First-principles data

## WO3 in P-421m, tetragonal, -0.8% uniaxial strain along [001]
r²SCAN results
remark: doubtful
mean electron mass: 0.39 electron masses
measured: unstrained WO3 (P21/c): electron mass 0.9 m_e (298 K, approximate value)

## ZrTa6C7 in C2/m, +1% biaxial strain in the (001) plane
PET-MAD-S 1.6 (machine-learned potential) results
volume: 11.5 Å³ per atom

## HAlSeO5 in C2/c, monoclinic
DSH results
calculated band gap: 7.75 eV

## C16H10HgN4S4 in C2, monoclinic
rVV10 results
lattice constant a: 23.13 Å
lattice constant b: 4.883 Å
lattice constant c: 8.039 Å
density: 2.269 g/cm³
mean distance to the nearest neighbour: 1.271 Å
β of the conventional cell: 108.9 °
measured: a = 23.066, b = 5.003, c = 8.022 Å (single crystal, 105 K, single-crystal diffraction, on the paper's own axes)

## YBa2Au3O6 in P4/mmm, tetragonal
MACE-MPA-0 (machine-learned potential) results
energy of formation: -1.66 eV per atom

## ordered Sc2SSe0.5Te1.5 in Imm2, orthorhombic
MACE-MPA-0 (machine-learned potential) results
remark: without LO-TO splitting
top optical phonon: 281 cm⁻¹

## Hg3STe2 in Imm2
vdW-DF2 results
lowest optical phonon at the zone centre (negative if imaginary): 11.28 cm⁻¹

## Ca2CuF8 in C2/m
PBEsol+DMFT results
largest lasting moment of a d shell in the paramagnet: 0.841 μB
largest instantaneous moment of a d shell: 1.272 μB
mass enhancement of the quasiparticles: 3.229

## Ta5Mn3 in P4/mmm, tetragonal, +1.5% uniaxial strain along [001]
r²SCAN results
mean transverse strain: -0.402 %

## InGaSe2 in Imma
GGA-PBEsol results
energy of formation: -0.41 eV per atom

## CaIrGaSn in Cmc21, orthorhombic, at 2 GPa
GGA-PBEsol results
density of states within about 0.2 eV of the Fermi level: 0.477 states/eV per atom

## Nb3W4Mo in I4/mmm, tetragonal, at 10 GPa
PET-OMAD-S (machine-learned potential) results
volume: 15.6 Å³ per atom